Simulation summary

compound; symmetry; case; functional; remark; average volume per atom [A^3/atom]; expt.
intermetallic MgZr3; P-6m2; -; LDA; -; 22; -
lanthanum indium silver sulfide LaIn4AgS8; R3m; -; PET-OMat-S (machine-learned potential); -; 25; -
intermetallic Ti2Pt; C2/m; -; r²SCAN; -; 16; -
zinc tungsten oxide (ZnWO4); P2/c; +1.2% strain applied along the [001] axis; r²SCAN; -; 11; unstrained ZnWO4 (P2/c): volume 11.03 Å³/atom (diffraction)
titanium rhodium silicide TiRhSi; P6_3/mmc; -; PBEsol+SOC; -; 14; -
intermetallic EuSn2; P-3m1; -; HISS; doubtful: it relaxed to a cell whose proportions differ from the given one's by over 8%; 32; -
intermetallic Nb2FePtSn2; I-42d; -; PET-OMat-S (machine-learned potential); -; 19; -
intermetallic PtAuAgIn; P4_2/mmc; -; r²SCAN+SOC; -; 17; -
Rb2CaThSe4; P2/m; -; r²SCAN+rVV10; -; 32; -
strontium gold oxide SrAu2O2; I4_1/amd; -; r²SCAN; -; 18; -
ordered CaCd0.5Zn1.5Se3; P3m1; -; r²SCAN; -; 28; -
niobium gallium carbide MAX phase; -; (0001) plane strained biaxially by +0.75%; r²SCAN+D3(BJ)-ATM+SOC; -; 14; -
cadmium beryllium telluride Cd4BeTe5; R3m; -; PBEsol; -; 32; -
CaPd2As2P2; Immm; -; rev-vdW-DF2; -; 21; -
ordered Mg0.25Cd0.5Zn0.25Te; I-4; -; LDA; -; 31; -
barium carbonate (BaCO3); R3m; (0001) plane strained biaxially by -1%; OFR2; -; 14; unstrained BaCO3 (Pnma): volume 15.19 Å³/atom (diffraction)